First-principles data

WTiV<sub>2</sub>Si<sub>4</sub> (No. 25) by PBEsol => volume 13.6 Å³/atom
Li2Cu2MoS4 (I-42m) by PBEsol (remark: doubtful: it includes the strain energy of another functional's geometry) => formation energy -0.52 eV/atom
Pb2ZrHfO6 (I4mm) by vdW-DF-cx => volume 14.3 Å³/atom
ScNbO<sub>4</sub> (No. 115) by revPBE => calculated smallest direct gap 2.221 eV [experiment: ScNbO4 (P2/c): optical gap 4.8 eV (from a fit with excitons, not a Tauc plot, at room temperature, by diffuse reflectance, on a powder)]
Ni<sub>3</sub>Ag<sub>3</sub>Sn<sub>2</sub> (No. 6), (001) in-plane biaxial strain of +3.6% by PET-OMat-S (machine-learned potential) => volume 16.8 Å³/atom
ordered SnS<sub>0.5</sub>Se<sub>1.5</sub> (No. 164) by r2SCAN (remark: doubtful) => density of states within about 0.4 eV of the Fermi level 0.352 states/eV per atom
TaTiN<sub>2</sub> (No. 174) by PBEsol => volume 10.8 Å³/atom
half-Heusler TiCoSb (F-43m) by GW (G0W0 from PBE) => calculated smallest direct gap 2.001 eV
ZnSnO3 (C2/m) by PBE => calculated band gap 0.71 eV [experiment: ZnSnO3 (phase not stated): band gap 3.5 eV (1e+20 carriers per cm³)]
TiHfCN (No. 166), -2% strain applied along the [11-20] axis by PBE => density of states within about 0.2 eV of the Fermi level 0.304 states/eV per atom
FeCuIr<sub>4</sub>Se<sub>8</sub> (No. 216) by LDA (remark: not the ground state) => density of states within about 0.4 eV of the Fermi level 0.531 states/eV per atom, spin polarisation near the Fermi level -17.24 %, largest spin moment on one atom 2.892 μB
ordered Ga<sub>0.5</sub>Al<sub>0.5</sub>N (No. 156), (0001) in-plane biaxial strain of +0.5% by GW (G0W0 from PBEsol) => calculated smallest direct gap 4.259 eV